Computed values

With PBEsol+D3(BJ), we obtain for ordered Cd0.5Mg0.5S0.5Te0.5 in I-4m2, #119 (P = 2 GPa) a D(E) averaged from about 0.2 eV below to about 0.2 eV above E_F of 0.115 states/eV per atom. Calculations on Ba2ZrSnO6 in P4/mmm with GGA-PBEsol yield a softest optical mode frequency at q = 0 (negative if unstable) of 83.46 cm⁻¹, a mean high-frequency relative permittivity of 4.768, a polarization-averaged long-wavelength refractive index of 2.184 and a Δn (n_e − n_o) of 0.006. With LDA, we obtain for Ba4Ca2SnGeTe8 in C2/m (remark: doubtful) a directionally averaged hole effective mass (harmonic mean) of 0.638 m₀. With GGA-PBEsol, we obtain for ordered Hf0.5Zr0.5PtPd2 in P4/mmm, #123 (under biaxial strain of -0.8% in the (110) plane) (remark: doubtful: the average over energy may be far from the value at the Fermi level itself, and can even change the other way) a D(E) averaged from about 0.2 eV below to about 0.2 eV above E_F of 0.238 states/eV per atom. Calculations on MgSn5O6 in P4mm (+2% biaxial strain in the (001) plane) with r²SCAN yield a directionally averaged hole effective mass (harmonic mean) of 1.475 m₀. Calculations on Sc4Ru in R-3m, #166 with SevenNet-0 (machine-learned potential) yield a G_Hill of 13.41 GPa, a Young's modulus (Voigt–Reuss–Hill average) of 37.78 GPa, a C11 of 89.94 GPa, a C12 of 60.20 GPa, a C13 of 53.45 GPa and a C33 of 111.8 GPa. Calculations on C12H14N2O2Se4 in P21/c, #14 with rVV10 yield an electron effective mass of 2.17 m₀. Calculations on Ba5Bi2OSe in P4/mmm, #123 with SG4 yield a Θ_D (elastic) of 181.6 K. With PET-MAD-S 1.6 (machine-learned potential), we obtain for C15 NbCo2 in Fd-3m (-3.6% uniaxial strain along [111]) a cell volume per atom of 12.1 Å3/atom. Experimentally, unstrained NbCo2 (Fd-3m) has a volume of 12.95 Å³/atom (diffraction). With GGA-PBEsol, we obtain for ScVB2O6 in R-3, #148 a net spin moment of 0.20 μ_B/atom. Calculations on SrMgAg5 in I-4m2 (+0.5% biaxial strain in the (001) plane) with HSE yield a cell volume per atom of 21.5 Å3/atom. Calculations on a sheet of GeSb2Te4 (-1% uniaxial strain along a shortest lattice vector) with GGA-PBEsol (remark: doubtful) yield an ionisation energy of 4.98 eV.